1. L12 MnNi3 in Pm-3m: OFR2 average volume per atom 10.9 Å3/atom [expt.: volume 11.60 Å³/atom (diffraction)]